Relaxed structures from a DFT study of interstitial Ru in MgAl2O4 (Fd-3m)

They can include metastable forms and reference structures, such as a clean host or a free molecule. Learned potentials proposed many of the starting structures, and made any amorphous part.

A periodic cell (Al24Mg12O48Ru, charge +2), relaxed in HSE06 with forces of up to 0.38 eV/Å left:
85
Lattice="-8.0847 -4.0424 4.0424 -4.0424 4.0424 8.0847 -4.0424 8.0847 -4.0424" pbc="T T T"
Al -2.024 4.04 -2.007
Al -4.034 6.07 -2.027
O -6.04 6.181 -1.911
O -9.963 3.942 -0.073
O -4.165 6.194 -0.114
O -6.055 7.976 -0.109
Al -2.035 2.026 -0.005
Al -8.062 4.007 0.047
Al -6.015 6.022 0.034
O -3.952 1.898 0.112
O -6.155 4.15 0.127
O -7.956 5.94 0.117
Mg -11.103 5.078 0.996
Mg -7.042 0.972 1.055
Mg -6.872 9.287 1.2
O -3.95 0.095 1.901
O -10.221 1.915 1.926
O -2.16 1.899 1.916
O -7.958 4.14 1.932
O -6.164 5.945 1.92
Al -1.989 0.025 1.979
Al -4.061 2.047 1.991
Al -6.055 4.028 2.044
O -8.172 7.964 2.034
O -8.221 -0.114 2.138
O -12.253 3.939 2.142
Al -8.07 6.012 2.063
O -9.969 6.15 2.138
Mg -4.429 -1.825 2.233
O -5.95 2.133 2.154
O -4.149 3.918 2.162
Mg -9.094 3.02 3.043
Mg -5.05 7.072 3.045
O -8.226 -1.921 3.941
O -10.018 -0.116 3.94
O -8.149 6.17 3.928
O -9.903 7.915 3.869
Ru -4.202 -0.102 3.951
Al -8.101 -0.022 4.037
O -4.169 2.028 3.951
O -5.947 3.902 3.959
Al -12.102 4.055 4.046
Al -10.072 6.029 4.031
Al -6.129 2.028 4.063
Al -4.062 4.047 4.062
Al -8.037 8.075 4.054
O -6.166 8.22 4.139
O -7.971 9.995 4.142
O -6.21 0.127 4.188
O -8.003 1.896 4.171
O -10.211 4.144 4.164
O -12.014 5.966 4.169
Mg -10.947 8.981 4.922
Mg -11.126 1.004 5.06
Mg -7.069 5.029 5.072
O -12.029 4.159 5.946
O -10.194 5.964 5.942
O -7.988 8.213 5.95
O -7.991 0.094 5.984
O -6.206 1.896 6.001
O -3.948 4.115 5.961
Al -6.104 -0.027 6.06
Al -8.103 1.991 6.069
Al -10.111 4.026 6.072
Al -12.057 6.077 6.091
O -9.996 2.105 6.197
O -8.2 3.892 6.187
O -5.974 6.173 6.177
O -12.205 8.144 6.191
O -13.904 6.277 6.265
Mg -9.12 -1.023 7.073
Mg -5.077 3.034 7.085
Mg -9.085 7.076 7.081
O -10.007 3.915 7.962
Al -8.107 4.056 8.048
O -12.171 6.19 7.993
Al -10.174 1.998 8.067
O -8.216 2.111 8.12
Al -14.108 6.089 8.144
O -10.252 0.064 8.21
O -12.049 1.891 8.2
O -6.202 4.15 8.194
O -10.283 1.881 9.974
Al -10.143 0.018 10.136
Al -12.15 2.025 10.122

A periodic cell (Al24Mg12O48Ru, charge +2), relaxed in DD-RSH-CAM:
85
Lattice="-8.0847 -4.0424 4.0424 -4.0424 4.0424 8.0847 -4.0424 8.0847 -4.0424" pbc="T T T"
Al -4.029 6.068 -2.026
O -6.032 6.183 -1.908
O -9.965 3.938 -0.08
O -4.17 6.197 -0.117
O -6.06 7.969 -0.114
Al -2.031 2.025 -0.005
Al -8.065 4.009 0.042
Al -6.016 6.02 0.032
O -3.947 1.893 0.119
O -6.161 4.154 0.13
O -7.949 5.941 0.112
Mg -11.101 5.077 0.998
Mg -7.044 0.975 1.051
Mg -6.875 9.281 1.195
O -3.94 0.089 1.905
O -10.221 1.912 1.92
O -2.162 1.894 1.911
O -7.957 4.147 1.922
O -6.169 5.938 1.914
Al -10.104 -0.003 2.036
Al -1.988 0.023 1.978
Al -4.06 2.046 1.991
Al -6.056 4.025 2.041
O -8.18 7.96 2.032
O -8.22 -0.119 2.142
O -12.258 3.932 2.149
Al -8.071 6.014 2.063
O -9.967 6.155 2.144
Mg -4.44 -1.825 2.233
O -5.947 2.135 2.155
O -4.154 3.912 2.164
Mg -9.093 3.022 3.041
Mg -5.053 7.069 3.044
O -8.223 -1.916 3.936
O -10.01 -0.12 3.936
O -4.176 2.023 3.944
O -8.154 6.175 3.925
O -9.903 7.917 3.873
Ru -4.193 -0.098 3.957
Al -8.097 -0.021 4.038
O -5.942 3.9 3.954
Al -12.096 4.053 4.048
Al -10.074 6.031 4.031
Al -6.129 2.032 4.064
Al -4.061 4.05 4.06
Al -8.039 8.076 4.06
O -6.171 8.224 4.142
O -7.967 9.99 4.148
O -6.211 0.144 4.207
O -7.998 1.896 4.174
O -10.211 4.149 4.169
O -12.013 5.959 4.174
Mg -10.95 8.986 4.927
Mg -11.122 1.002 5.061
Mg -7.067 5.031 5.073
O -12.023 4.161 5.943
O -10.203 5.962 5.94
O -7.981 8.214 5.95
O -7.988 0.104 5.982
O -6.215 1.899 6.001
O -3.945 4.115 5.955
Al -6.107 -0.021 6.068
Al -8.103 1.997 6.066
Al -10.109 4.027 6.074
Al -12.062 6.071 6.09
O -9.99 2.109 6.202
O -8.203 3.891 6.195
O -5.966 6.177 6.182
O -12.215 8.149 6.194
O -13.907 6.274 6.26
Mg -9.119 -1.024 7.071
Mg -5.077 3.034 7.086
Mg -9.085 7.074 7.083
O -10.004 3.912 7.959
O -12.178 6.196 7.984
Al -10.174 1.996 8.065
O -8.223 2.119 8.127
Al -8.105 4.055 8.053
Al -14.109 6.091 8.141
O -10.258 0.064 8.207
O -12.045 1.888 8.2
O -6.202 4.154 8.199
O -10.283 1.866 9.961
Al -10.145 0.012 10.13
Al -12.146 2.024 10.121

A periodic cell (Al24Mg12O48Ru, charge +3, atomic moments summing to 1 μB), relaxed in r2SCAN with forces of up to 0.13 eV/Å left:
85
Lattice="-8.0847 -4.0424 4.0424 -4.0424 4.0424 8.0847 -4.0424 8.0847 -4.0424" pbc="T T T"
Al -5.996 8.094 -2.051
Al -4.008 6.078 -2.02
O -5.897 6.178 -1.942
O -6.014 7.954 -0.157
O -9.984 3.963 -0.121
O -4.13 6.198 -0.107
Al -2.033 2.047 -0.003
Al -8.094 4.077 -0.046
Al -5.982 6.005 -0.006
Ru -8.015 8.012 0.005
O -3.952 1.905 0.095
O -6.174 4.144 0.093
O -7.935 6.021 0.154
Mg -7.179 1.129 0.882
Mg -11.071 5.082 1.004
Mg -7.673 9.841 1.77
O -10.197 1.919 1.885
O -2.133 1.924 1.894
O -7.958 4.121 1.892
O -6.146 5.915 1.911
O -3.92 0.11 1.964
Al -4.012 2.056 1.957
Al -6.066 4.025 1.997
O -8.036 -0.127 2.15
O -5.948 2.013 2.13
O -12.211 3.942 2.122
O -4.162 3.898 2.121
Al -8.052 5.992 2.081
O -8.179 7.947 2.09
Al -10.14 8.029 2.096
O -9.96 6.16 2.162
Mg -5.807 -0.438 2.265
Mg -9.086 3.019 3.034
Mg -5.066 7.087 3.001
O -8.205 -1.932 3.922
O -9.987 -0.093 3.903
O -4.15 2.002 3.911
O -5.942 3.885 3.913
O -8.156 6.175 3.946
Al -6.115 2.049 4.039
Al -4.043 4.073 4
O -9.953 7.97 3.952
O -7.944 9.983 3.996
Al -8.13 -0.034 4.07
Al -12.088 4.056 4.055
O -11.985 5.939 4.144
Al -10.083 6.043 4.062
Al -8.051 8.053 4.095
O -6.058 0.077 4.17
O -7.955 1.868 4.169
O -10.185 4.138 4.155
O -6.137 8.205 4.164
Mg -7.054 5.037 5.049
Mg -11.113 1.013 5.055
Mg -11.098 9.112 5.061
O -3.957 3.976 5.921
O -7.954 0.088 5.95
O -6.072 1.881 5.95
Al -10.105 4.034 6.043
O -11.991 4.15 5.962
O -10.197 5.929 5.968
Al -12.12 6.073 6.027
O -7.952 8.224 5.951
Al -8.09 2.002 6.078
O -12.21 8.002 6.148
Al -14.084 8.093 6.057
O -9.997 2.135 6.185
O -8.191 3.917 6.176
O -13.98 6.204 6.167
O -5.936 6.176 6.167
Mg -9.089 7.084 7.041
Mg -9.097 -1.053 7.097
Mg -5.187 3.115 7.195
O -12.252 6.243 7.916
Al -10.118 1.955 8.05
O -8.178 2.124 7.96
Al -8.087 4.038 8.042
O -9.982 3.896 8.13
Al -14.103 6.098 8.082
O -10.24 0.08 8.163
O -12.054 1.881 8.189
O -6.236 4.2 8.231
O -10.277 1.827 9.959
Al -12.158 1.949 10.094
Al -14.131 4.049 10.088

A periodic cell (Al24Mg12O48Ru, charge +1, atomic moments summing to 1 μB), relaxed in r2SCAN with forces of up to 0.15 eV/Å left:
85
Lattice="-8.0847 -4.0424 4.0424 -4.0424 4.0424 8.0847 -4.0424 8.0847 -4.0424" pbc="T T T"
Al -4.005 6.073 -2.048
O -5.915 6.163 -1.985
O -4.109 6.149 -0.157
O -5.842 7.926 -0.188
O -9.951 3.945 -0.131
O -3.941 1.93 0.049
Al -2.028 2.038 -0.017
Al -8.054 4.033 -0.024
Al -5.996 6.04 -0.036
O -6.159 4.154 0.074
O -7.948 5.976 0.081
Ru -7.867 8.188 0.099
Mg -7.047 0.985 0.972
Mg -11.072 5.047 0.992
O -3.989 0.079 1.775
Mg -7.673 9.812 1.793
O -10.187 1.913 1.885
O -2.149 1.905 1.878
Al -4.048 2.021 1.942
O -7.957 4.142 1.884
O -6.164 5.934 1.881
Al -2.005 -0.003 1.99
Al -6.054 4.036 1.985
O -8.148 -0.139 2.119
O -5.947 2.117 2.1
O -12.204 3.917 2.059
O -4.156 3.925 2.077
Al -8.057 6.031 2.054
O -9.964 6.15 2.129
Al -10.102 8.029 2.07
O -8.197 7.933 2.291
Mg -5.171 -1.159 2.809
Mg -9.06 3.016 3.022
Mg -5.07 7.089 2.98
O -8.172 -1.946 3.894
O -9.956 -0.118 3.905
O -4.145 2.178 3.883
O -5.951 3.918 3.899
Al -8.054 -0.037 4.027
Al -6.069 2.031 3.994
Al -12.095 4.034 4.013
Al -4.037 4.051 3.969
Al -10.09 6.028 4.045
O -8.181 6.122 3.965
O -9.993 7.93 3.971
O -7.934 9.995 4.026
O -6.091 0.084 4.142
O -7.931 1.875 4.145
O -10.192 4.124 4.128
O -11.984 5.935 4.132
Al -8.063 8.021 4.106
O -6.138 8.185 4.169
Mg -11.103 0.985 5.009
Mg -7.052 5.02 5.045
Mg -11.106 9.078 5.028
O -7.936 0.075 5.94
O -6.051 1.878 5.947
O -3.932 3.977 5.926
O -11.991 4.13 5.927
O -10.197 5.917 5.945
O -7.946 8.21 5.944
Al -8.082 1.981 6.043
Al -10.102 4.007 6.024
Al -12.101 6.036 6.037
Al -14.099 8.05 6.027
O -9.983 2.091 6.126
O -8.168 3.884 6.143
O -5.935 6.15 6.157
O -13.962 6.181 6.194
O -12.212 7.985 6.155
Mg -9.1 7.082 7.027
Mg -9.099 -1.067 7.068
Mg -5.168 3.118 7.187
O -8.182 2.098 7.933
O -10.01 3.882 7.927
Al -10.119 1.975 8.004
Al -8.114 4.043 8.022
O -12.187 6.172 7.963
O -10.218 0.083 8.145
Al -14.064 6.063 8.1
O -12.051 1.874 8.156
O -6.219 4.205 8.194
O -10.297 1.806 9.9
Al -12.151 1.984 10.06
Al -14.108 4.039 10.091

A periodic cell (Al24Mg12O48Ru, charge +1, atomic moments summing to 1 μB), relaxed in r2SCAN:
85
Lattice="-8.0847 -4.0424 4.0424 -4.0424 4.0424 8.0847 -4.0424 8.0847 -4.0424" pbc="T T T"
Al -4.053 6.062 -1.982
O -5.985 6.182 -1.937
O -6.006 8.001 -0.156
O -10.076 3.94 -0.12
O -4.211 6.191 -0.117
O -3.929 1.918 0.013
Al -1.958 2.062 -0.007
Al -8.179 4.092 0.004
Al -6.136 6.124 0.002
O -6.293 4.254 0.15
O -8.053 6.011 0.101
Mg -7.098 1.046 0.96
Mg -11.131 5.068 1.034
Mg -7.1 9.118 0.976
O -3.937 0.124 1.844
O -2.139 1.907 1.849
O -8.044 4.191 1.9
O -6.236 6.004 1.9
Al -10.055 0.034 2.025
Al -2.037 0.002 1.987
O -10.22 1.925 1.965
Al -4.053 2.047 1.958
O -4.162 3.948 2.048
Al -6.125 4.1 2.021
Al -8.139 6.093 2.01
O -8.141 -0.064 2.128
O -5.956 2.156 2.051
O -12.275 3.932 2.108
O -10.058 6.234 2.11
O -8.229 8.05 2.122
Mg -5.08 -0.967 2.997
Mg -9.102 3.095 3.074
Mg -5.108 7.051 3.054
O -8.297 6.227 3.841
O -8.137 -1.867 3.945
O -9.972 -0.088 3.927
O -4.142 2.133 3.851
O -5.92 3.919 3.852
Al -4.019 4.046 3.942
O -10.034 8.041 3.918
Al -8.061 0.033 4.025
Al -6.057 2.025 3.954
Al -12.189 4.068 4.036
Al -10.19 6.108 4.012
Al -8.094 8.084 4.023
O -6.156 0.166 4.149
O -7.968 1.928 4.123
O -12.098 5.975 4.126
O -10.291 4.187 4.151
O -6.17 8.205 4.181
O -7.942 9.944 4.238
Mg -11.137 1.036 4.996
Mg -11.181 9.107 5.05
Mg -6.272 4.317 5.655
O -7.965 0.158 5.938
O -6.174 2.076 5.915
O -4.051 4.148 5.92
O -12.106 4.153 5.948
Ru -7.98 5.949 5.855
Al -8.133 2.015 6.021
Al -10.203 4.051 6.042
O -10.38 6 5.965
O -7.982 8.157 5.984
Al -6.071 0.04 6.054
O -10.034 2.135 6.139
O -8.24 3.879 6.134
Al -12.226 6.077 6.052
O -14.113 6.189 6.188
O -5.783 6.21 6.193
O -12.304 7.999 6.172
Mg -9.119 -0.986 7.022
Mg -4.93 2.911 7.191
Mg -9.337 7.196 7.19
O -8.23 2.136 7.943
O -10.026 3.946 7.94
Al -10.127 2.023 8.043
O -12.288 6.21 7.975
Al -8.129 4.024 8.064
O -6.178 4.162 8.052
Al -14.152 6.066 8.124
O -10.238 0.105 8.179
O -12.006 1.913 8.17
O -10.218 1.904 9.974
Al -10.149 -0.001 10.093
Al -12.055 2.081 10.094

A periodic cell (Al24Mg12O48Ru, charge -1, atomic moments summing to 0.9 μB), relaxed in r2SCAN with forces of up to 0.11 eV/Å left:
85
Lattice="-8.0847 -4.0424 4.0424 -4.0424 4.0424 8.0847 -4.0424 8.0847 -4.0424" pbc="T T T"
Al -4.024 6.09 -1.99
Al -6.038 8.103 -2.016
O -5.948 6.2 -1.937
O -10.021 3.975 -0.097
Al -6.073 6.024 -0.061
O -4.223 6.134 -0.133
O -5.993 7.974 -0.133
Al -1.992 2.049 0.011
Al -8.092 4.044 0.007
O -6.184 4.101 0.028
O -3.894 1.901 0.111
O -7.968 5.949 0.082
Mg -7.068 1.047 0.944
Mg -11.137 5.065 1.004
Mg -7.047 9.112 1.007
O -6.091 5.896 1.762
O -3.901 0.107 1.899
O -2.111 1.925 1.906
Al -6.019 4.036 1.934
O -7.959 4.172 1.892
O -10.208 2.007 2.006
Al -4.015 2.024 1.988
Al -7.997 6.057 2.038
O -10.01 6.315 1.968
O -8.145 -0.06 2.145
Al -10.067 0.084 2.07
O -5.92 2.138 2.068
O -4.088 3.927 2.09
O -8.144 7.983 2.132
O -12.218 3.97 2.18
Mg -5.032 -1.003 3.014
Mg -9.086 3.18 3.156
Mg -5.316 6.958 3.166
Al -10.475 6.485 3.706
O -5.867 3.905 3.836
O -7.41 6.259 3.802
O -10.05 8.239 3.763
O -4.106 2.127 3.889
O -8.16 -1.86 3.953
O -9.958 -0.069 3.966
Al -8.057 0.047 4.034
Al -6.042 2.053 3.965
Al -4.011 4.039 4.015
O -6.133 0.17 4.078
Al -12.211 3.984 4.108
Al -8.029 8.04 4.105
O -7.951 1.938 4.157
O -12.134 5.98 4.172
O -7.963 10.021 4.202
O -6.114 8.33 4.251
O -10.434 3.793 4.401
Ru -8.988 5.469 4.886
Mg -11.11 1.081 5.021
Mg -11.119 9.106 5.114
Mg -6.713 4.919 5.174
O -7.932 0.133 5.944
Al -5.956 0.135 5.926
O -6.084 1.962 5.857
O -12.291 4.083 6.038
O -3.975 4.165 5.961
O -7.939 8.254 6.004
Al -8.037 2.031 6.087
Al -14.177 8.074 6.103
Al -10.433 3.871 6.244
Al -12.227 6.015 6.168
O -14.097 6.202 6.219
O -5.874 6.244 6.23
O -12.253 7.948 6.18
O -9.983 2.054 6.281
O -7.934 3.832 6.287
O -10.46 5.705 6.428
Mg -9.167 -0.934 7.028
Mg -9.081 6.992 6.996
Mg -5.041 3.002 7.11
O -8.177 2.083 8.03
O -9.985 3.823 8.066
Al -8.044 4.021 8.092
O -12.331 6.225 8.062
O -10.222 0.096 8.242
O -12.027 1.909 8.215
Al -10.068 1.971 8.156
O -6.098 4.173 8.232
Al -14.172 6.123 8.175
O -10.211 1.885 10.037
Al -12.096 2.064 10.129

A periodic cell (Al24Mg12O48Ru, charge -1, atomic moments summing to 0.9 μB), relaxed in r2SCAN:
85
Lattice="-8.0847 -4.0424 4.0424 -4.0424 4.0424 8.0847 -4.0424 8.0847 -4.0424" pbc="T T T"
Al -2.047 4.055 -1.992
Al -4.058 6.059 -2.021
Al -5.995 8.123 -2.042
O -5.947 6.187 -1.896
Ru -8.955 5.186 -0.579
O -5.812 8.053 -0.171
O -4.142 6.172 -0.112
Al -1.994 2.054 0.01
Al -6.088 6.144 -0.012
O -3.89 1.952 0.102
O -6.039 4.099 0.228
O -7.842 6.749 0.192
Al -7.782 3.663 0.397
Mg -11.05 5.065 0.944
Mg -7.2 8.835 0.902
Mg -7.056 0.91 1.046
O -3.855 0.198 1.851
O -10.235 1.914 1.9
O -2.086 1.963 1.91
O -6.199 5.968 1.911
Al -3.991 2.057 2.019
Al -8.153 6.109 1.974
O -12.175 3.918 2.076
Al -5.971 4.094 2.128
Al -10.149 8.127 2.113
O -8.264 -0.035 2.177
O -5.926 2.096 2.15
O -7.826 4.037 2.155
O -4.123 3.951 2.164
O -10.045 6.208 2.193
O -8.283 8.029 2.271
Mg -5.149 -0.624 2.925
Mg -5.097 7.124 3.01
Mg -9.132 2.983 3.088
O -8.202 -1.866 3.937
O -4.149 2.12 3.938
O -10.013 -0.073 3.965
O -5.912 3.944 3.977
Al -12.073 4.03 3.995
Al -4.051 4.091 4.035
O -8.231 6.171 3.958
O -10.082 7.981 4.033
Al -8.112 0.034 4.094
Al -6.073 2.056 4.1
O -11.993 5.885 4.11
Al -10.13 6.078 4.065
Al -8.166 8.059 4.108
O -6.234 0.195 4.233
O -7.989 1.942 4.214
O -10.191 4.147 4.168
O -6.221 8.149 4.195
O -8.062 9.907 4.2
Mg -7.066 5.079 5.047
Mg -11.119 1.043 5.08
Mg -11.243 9.113 5.182
O -11.992 4.112 5.939
O -3.976 4.194 5.877
Al -14.292 7.758 5.925
O -12.446 7.755 5.851
O -8.002 0.147 6.012
O -6.18 1.964 6.01
Al -12.182 5.971 6.003
O -10.246 5.959 5.969
O -7.983 8.182 6.005
Al -8.082 2.052 6.107
Al -10.091 4.061 6.06
O -14.118 5.908 6.107
O -9.991 2.159 6.189
O -8.172 3.966 6.172
O -5.955 6.197 6.186
Mg -9.071 -1.003 7.141
Mg -4.981 3.052 7.107
Mg -9.082 7.043 7.073
O -14.494 7.727 7.755
O -9.958 4.01 7.926
O -8.204 2.176 7.993
Al -14.253 5.961 8.046
O -12.267 6.047 7.984
O -12.066 1.959 8.145
Al -10.127 2.087 8.09
Al -8.042 4.079 8.064
O -10.28 0.143 8.164
O -6.128 4.188 8.181
O -10.331 2.274 9.891
Al -12.134 2.083 10.097
